{"formula": "Pb2Sn2SSe3", "sg": "Pmm2", "case": "uniaxial strain ε = -0.75% along [010]", "xc": "LDA", "theoretical band gap [eV]": 0.0}
{"formula": "Al2PSb", "sg": "P3m1", "case": "+1% isotropic strain within the (0001) plane", "xc": "SCAN0", "theoretical band gap [eV]": 1.8}
{"formula": "Nb2AlC", "sg": "R-3m", "case": "+3% isotropic strain within the (0001) plane", "xc": "GGA-PBEsol", "theoretical band gap [eV]": 0.0, "experimental value": "unstrained Nb2AlC (P63/mmc): band gap 0 eV (a metal, no gap)"}
{"formula": "CdZn2SeTe2", "sg": "P2", "xc": "SCAN", "theoretical band gap [eV]": 0.4}